First-principles data

According to DFT (PBE), O9Sr3Ti2Zr (#123) (+3% equibiaxial strain in (001)) has a theoretical lowest direct bandgap of 2.058 eV.

According to HSE06 hybrid DFT, Hf2SSe5Zr (#156) (+1.6% equibiaxial strain in (0001)) has a theoretical lowest direct bandgap of 1.607 eV.

At the DFT (PBEsol) level, Al4O5 (Cmcm) (on the lattice of Fe4O5) shows a theoretical lowest direct bandgap of 0.544 eV.

At the PBE0@PBE level, GeN4SiSn (#6) shows a theoretical lowest direct bandgap of 3.570 eV.

At the PBE0 level, InO3Sc (#194) shows a theoretical lowest direct bandgap of 4.686 eV.

At the HSE06@PBE level, HfZrGe2O8 (C2/m) (+1.5% uniaxial strain along [010]) shows a theoretical lowest direct bandgap of 3.069 eV.

According to TASK, Ga3AlO6 (Cm) (-1.5% biaxial strain in the (010) plane) has a theoretical lowest direct bandgap of 4.661 eV. In experiments on Al0.5Ga1.5O3 (alloy, monoclinic beta, C2/m), the band gap is 5.15 eV (film, XPS energy loss onset).

At the WC level, rhombohedral potassium metaniobate shows a theoretical lowest direct bandgap of 3.185 eV.

According to LAK, Al2HfO6Sr (#44) has a theoretical lowest direct bandgap of 4.758 eV.

According to PBE+D4, Ba4ClFP2 (#12) (+1% biaxial strain parallel to (010), zero out-of-plane strain) has a theoretical lowest direct bandgap of 1.416 eV.

At the HSE06 hybrid DFT level, GeO7Sc2Si (#8) shows a theoretical lowest direct bandgap of 6.685 eV.

According to HSEsol, MoSi6W2 (#21) (under uniaxial strain of +2.4% in the [100] direction) has a theoretical lowest direct bandgap of 0.921 eV.

At the DFT (PBEsol) level, MgZnO2 (P-4m2) (-0.5% biaxial strain in the (001) plane) shows a theoretical lowest direct bandgap of 1.805 eV. In the lab, MgZnO2 (alloy, P63mc) shows a band gap of 4.5 eV (film).

According to HSE06@PBE, CdF6Li2Zn (#146) (under uniaxial strain of +0.8% in the [11-20] direction) has a theoretical lowest direct bandgap of 6.275 eV.

According to PBEsol0, tetragonal lead(II) titanate (under uniaxial strain of +3% in the [110] direction) has a theoretical lowest direct bandgap of 4.540 eV.

According to r2SCAN meta-GGA, cubic spinel Ge2N4Si has a theoretical lowest direct bandgap of 2.234 eV.

According to HSE06 hybrid DFT, Al2F8KTl (#65) has a theoretical lowest direct bandgap of 7.240 eV.

According to HSE06@PBE, cubic perovskite caesium magnesium fluoride (+2.4% equibiaxial strain in (001)) has a theoretical lowest direct bandgap of 8.898 eV.

According to HSE06 hybrid DFT, C2SiTi (#156) (under uniaxial strain of +0.5% in the [0001] direction) has a theoretical lowest direct bandgap of 1.669 eV.

At the PW91 level, α-caesium chloride (+1% biaxial strain parallel to (111), zero out-of-plane strain) shows a theoretical lowest direct bandgap of 4.982 eV. When unstrained CsCl (Pm-3m) is measured, the band gap is 8.3 eV.

At the DFT-LDA level, Ag2Al2S3Se (#5) shows a theoretical lowest direct bandgap of 1.508 eV.

According to HSE06@PBE, PbHfS3 (Pnma) has a theoretical lowest direct bandgap of 2.425 eV.

At the GW (G0W0 from PBE) level, zinc-blende ZnS (F-43m) (-2% uniaxial strain along [111]) shows a theoretical lowest direct bandgap of 3.285 eV. In experiments on unstrained ZnS (cubic, F-43m), the band gap is 3.68 eV (298 K).

According to rSCAN, Al5As2P3 (#119) (-2.25% biaxial strain parallel to (110), zero out-of-plane strain) has a theoretical lowest direct bandgap of 1.737 eV.

At the HSE06 hybrid DFT level, GeO8SiZr2 (#119) shows a theoretical lowest direct bandgap of 6.592 eV.

According to DFT (PBEsol), Br6K2SnSr (#83) (pressure: 4 GPa) has a theoretical lowest direct bandgap of 1.482 eV.

At the r2SCAN meta-GGA level, CsSnF3 (Pm-3m) shows a theoretical lowest direct bandgap of 1.766 eV.

According to PBEsol+U, O6Pb2SnTi (#38) (+2.25% [001]/[010] shear strain) has a theoretical lowest direct bandgap of 2.040 eV.

At the DFT-LDA level, hafnium titanate (#11) (at the lattice parameters of HfZrO4) shows a theoretical lowest direct bandgap of 2.584 eV.

At the PBE+D3(BJ) level, BiIn2SbTe6 (R3m) (+2% biaxial strain in the (001) plane, other dimensions held) (remark: doubtful: the gap is so narrow that the bands may be crossed or inverted) shows a theoretical lowest direct bandgap of 0.268 eV.

At the HSE06@PBE level, AsO10PSb2 (#5) (under uniaxial strain of -1.5% in the [001] direction) shows a theoretical lowest direct bandgap of 3.970 eV.

According to GW (G0W0 from PBE), GeO7SiY2 (#8) has a theoretical lowest direct bandgap of 6.641 eV.